Computed values

crystal & symmetry & system & method & result & measured \\
\hline
TaZrBa$_2$O$_6$ & P4/mmm & - & DFT (PBEsol) & elastic constant C33 351.5 GPa; elastic constant C44 81.95 GPa; Poisson's ratio (Hill average) 0.262; longitudinal speed of sound in a polycrystal 6.403 km/s; transverse speed of sound in a polycrystal 3.635 km/s; elastic Debye temperature 498.4 K & - \\
β-InSe & - & - & PBE+D3(BJ) & elastic constant C33 36.37 GPa; elastic constant C44 8.28 GPa; Poisson's ratio (Hill average) 0.278 & - \\
ordered AlAs$_{0.5}$Sb$_{0.5}$ & P3m1 & - & DFT (PBEsol) & elastic constant C33 126.5 GPa; elastic constant C44 25.69 GPa & - \\
Bi$_2$O$_2$Se & I4/mmm & - & AM05 & elastic constant C33 122.0 GPa; elastic constant C44 21.10 GPa & - \\
wurtzite AlSb & - & - & DFT (PBEsol) & elastic constant C33 111.2 GPa; elastic constant C44 22.73 GPa; Poisson's ratio (Hill average) 0.277; Vickers hardness (empirical estimate) 4.283 GPa; longitudinal speed of sound in a polycrystal 4.657 km/s; transverse speed of sound in a polycrystal 2.585 km/s & AlSb (F-43m): Knoop hardness = 4 GPa, longitudinal speed of sound = 4.91 km/s, transverse speed of sound = 2.84 km/s; AlSb (zincblende, F-43m): Poisson's ratio = 0.33 \\
Cu$_2$PbS$_2$ & I4/mmm & - & AM05 & elastic constant C33 116.9 GPa; elastic constant C44 22.49 GPa; Poisson's ratio (Hill average) 0.343; longitudinal speed of sound in a polycrystal 3.928 km/s; transverse speed of sound in a polycrystal 1.920 km/s; elastic Debye temperature 247.3 K & - \\
Ge$_2$SnTiO$_6$ & P4/mmm & - & DFT (PBE) & elastic constant C33 287.3 GPa; elastic constant C44 63.85 GPa & - \\
AlN & P-6m2 & - & DFT-LDA & elastic constant C33 46.37 GPa; elastic constant C44 41.65 GPa; Poisson's ratio (Hill average) 0.302 & AlN (hexagonal, P63mc): Poisson's ratio = 0.25 (ceramic) \\
ZrMgN$_2$ & R$\bar{3}$m & - & WC & elastic constant C33 339.8 GPa; elastic constant C44 100.8 GPa; Poisson's ratio (Hill average) 0.208; longitudinal speed of sound in a polycrystal 8.335 km/s; transverse speed of sound in a polycrystal 5.063 km/s; elastic Debye temperature 738.4 K & - \\
wurtzite SiGe & P63mc & - & DFT (PBE) & elastic constant C33 180.5 GPa; elastic constant C44 44.77 GPa; Poisson's ratio (Hill average) 0.198; Vickers hardness (empirical estimate) 8.453 GPa; longitudinal speed of sound in a polycrystal 6.240 km/s; transverse speed of sound in a polycrystal 3.828 km/s & - \\
TiNaAs & P4/nmm & - & r2SCAN meta-GGA & elastic constant C33 72.46 GPa; elastic constant C44 20.66 GPa; Poisson's ratio (Hill average) 0.288; longitudinal speed of sound in a polycrystal 4.601 km/s; transverse speed of sound in a polycrystal 2.511 km/s; elastic Debye temperature 302.3 K & - \\
In2PSb & R3m & - & revPBE+D3(BJ) & elastic constant C33 97.83 GPa; elastic constant C44 20.02 GPa & - \\
C$_4$Si & R$\bar{3}$m & - & r2SCAN meta-GGA & elastic constant C33 853.8 GPa; elastic constant C44 263.8 GPa; Poisson's ratio (Hill average) 0.142; Vickers hardness (empirical estimate) 42.83 GPa; longitudinal speed of sound in a polycrystal 14.28 km/s; transverse speed of sound in a polycrystal 9.222 km/s & - \\
Al$_2$GaInN$_4$ & P$\bar{4}$2m & - & DFT (PBE) & elastic constant C33 234.4 GPa; elastic constant C44 129.8 GPa & - \\
Pb3SSeTe & P3m1 & - & DFT (PBEsol) & elastic constant C33 73.69 GPa; elastic constant C44 47.66 GPa; Poisson's ratio (Hill average) 0.263; longitudinal speed of sound in a polycrystal 3.342 km/s; transverse speed of sound in a polycrystal 1.896 km/s; elastic Debye temperature 204.2 K & - \\
paraelectric TaLiO$_3$ & - & - & DFT (PBEsol) & elastic constant C33 283.5 GPa; elastic constant C44 113.0 GPa & - \\
GaInSc$_2$O$_6$ & R3 & - & DFT (PBEsol) & elastic constant C33 252.6 GPa; elastic constant C44 74.11 GPa; Poisson's ratio (Hill average) 0.318; longitudinal speed of sound in a polycrystal 7.281 km/s; transverse speed of sound in a polycrystal 3.761 km/s; elastic Debye temperature 557.3 K & - \\
Co$_3$Ti$_3$GeSi$_2$ & P$\bar{6}$2m & - & DFT (PBEsol) & elastic constant C33 300.4 GPa; elastic constant C44 122.4 GPa; Poisson's ratio (Hill average) 0.279; longitudinal speed of sound in a polycrystal 7.155 km/s; transverse speed of sound in a polycrystal 3.960 km/s; elastic Debye temperature 561.0 K & - \\
L10 CuNi & - & - & DFT (PBE) & elastic constant C33 213.9 GPa; elastic constant C44 97.58 GPa; Drude plasma energy (mean over directions) 5.668 eV; Drude plasma energy (in the basal plane) 5.919 eV; Drude plasma energy (along c) 5.129 eV; resistivity times mean free path, ρλ (mean over directions) 6.812 10⁻¹⁶ Ω m² & - \\
6H-ZnS & P6$_3$mc & initial space group P63mc, form 2 & DFT (PBEsol) & elastic constant C33 169.0 GPa; elastic constant C44 31.63 GPa; energy relative to the wurtzite structure -0.21 meV/atom & - \\
ordered W$_{0.5}$Mo$_{0.5}$S$_2$ & P$\bar{6}$m2 & - & rev-vdW-DF2 & elastic constant C33 52.69 GPa; elastic constant C44 17.12 GPa; Poisson's ratio (Hill average) 0.212 & - \\
ZrSSe & P3m1 & - & PBE+D3(BJ) & elastic constant C33 47.41 GPa; elastic constant C44 13.55 GPa & - \\
WC-type NbN & - & - & DFT (PBE) & elastic constant C33 761.9 GPa; elastic constant C44 213.9 GPa; Poisson's ratio (Hill average) 0.223; longitudinal speed of sound in a polycrystal 8.587 km/s; transverse speed of sound in a polycrystal 5.129 km/s; elastic Debye temperature 761.2 K & NbN (hexagonal epsilon-NbN, P63/mmc): Poisson's ratio = 0.272 (ceramic, 300 K, ultrasonic interferometry), longitudinal speed of sound = 8.77 km/s (ceramic, 300 K, ultrasonic interferometry), transverse speed of sound = 4.91 km/s (ceramic, 300 K, ultrasonic interferometry); NbN (phase not stated): Debye temperature = 309 K \\
YLaS$_3$ & P3m1 & - & DFT (PBE) & elastic constant C33 63.87 GPa; elastic constant C44 35.95 GPa; Poisson's ratio (Hill average) 0.401; longitudinal speed of sound in a polycrystal 4.294 km/s; transverse speed of sound in a polycrystal 1.749 km/s; elastic Debye temperature 201.2 K & - \\
ScSi$_2$TaO$_8$ & I$\bar{4}$m2 & - & DFT (PBEsol) & elastic constant C33 492.3 GPa; elastic constant C44 110.9 GPa; Poisson's ratio (Hill average) 0.294; longitudinal speed of sound in a polycrystal 8.343 km/s; transverse speed of sound in a polycrystal 4.506 km/s; elastic Debye temperature 686.4 K & - \\
ZnMgAsI & P3m1 & - & PBE+D3(BJ) & elastic constant C33 33.55 GPa; elastic constant C44 3.22 GPa; Poisson's ratio (Hill average) 0.323 & - \\
GeSi$_5$ & P3m1 & - & r2SCAN meta-GGA & elastic constant C33 201.7 GPa; elastic constant C44 61.28 GPa; Poisson's ratio (Hill average) 0.208; Vickers hardness (empirical estimate) 10.22 GPa; longitudinal speed of sound in a polycrystal 7.989 km/s; transverse speed of sound in a polycrystal 4.850 km/s & - \\
ordered ZnS$_{0.5}$Se$_{0.5}$ & P3m1 & - & DFT-LDA & elastic constant C33 151.9 GPa; elastic constant C44 23.10 GPa & - \\
3R-WSe$_2$ & - & - & GFN1-xTB (tight binding) & elastic constant C33 67.81 GPa; elastic constant C44 17.91 GPa & - \\
TiW$_3$S$_3$Se$_5$ & P3m1 & - & GFN1-xTB (tight binding) & elastic constant C33 80.94 GPa; elastic constant C44 5.63 GPa & - \\
AlInO$_3$ & R3m & fixed GaAlO$_3$ cell & DFT (PBEsol) & elastic constant C33 514.3 GPa; elastic constant C44 127.1 GPa; Poisson's ratio (Hill average) 0.372; longitudinal speed of sound in a polycrystal 8.351 km/s; transverse speed of sound in a polycrystal 3.769 km/s; elastic Debye temperature 595.7 K & - \\
CdCl2 & R-3m & on the lattice of CdBr2 & rev-vdW-DF2 & elastic constant C33 0.70 GPa; elastic constant C44 1.75 GPa; Poisson's ratio (Hill average) 0.193 & - \\